## Ge4 Mo1 Si4 Ti2 W1 (C2, no. 5)
DFT (PBEsol) results
calculated E_gap: 0.00 eV

## Ti (titanium), slab model of the (0001) surface, ~9 Å thick, outermost Ti replaced by Nb
r2SCAN meta-GGA results
calculated E_gap: 0.00 eV

## vacancy-ordered double perovskite cesium tellurium chloride
HSE06@PBE results
calculated E_gap: 3.42 eV
measured: optical gap 3.15 eV (powder, 300 K, UV-vis absorption)

## BaTiTe3 (P63/mmc)
DFT-LDA results
calculated E_gap: 0.00 eV

## orthorhombic cadmium stannate
HSE06@PBE results
calculated E_gap: 1.99 eV

## magnesium zinc selenide (MgZnSe2) (P3m1, no. 156), (11-20) surface, 4.1 Å slab
revPBE+D3 results
calculated E_gap: 3.03 eV

## C7Si (P3m1), (11-20) surface, 6.6 Å film
DFT (PBE) results
calculated E_gap: 0.00 eV

## Hf3TiS8 (P2/m)
r2SCAN+D3(BJ) results
calculated E_gap: 0.87 eV

## ZB gallium arsenide
r2SCAN meta-GGA results
calculated E_gap: 0.96 eV
measured: band gap 1.43 eV (bulk)

## Sn3CdSeTe3 (Pmmm)
optB88-vdW results
calculated E_gap: 0.00 eV

## gallium aluminum oxide (GaAlO3) (R-3, no. 148), (0001) surface, 8.9 Å slab
HSE06@PBE results
calculated E_gap: 5.23 eV
measured: GaAlO3 (alloy, R-3c): band gap 6.45 eV (film, XPS energy-loss onset)

## lead cadmium sulfide (Pb3CdS4) (R-3m, no. 166)
HSE06 hybrid DFT results
calculated E_gap: 1.07 eV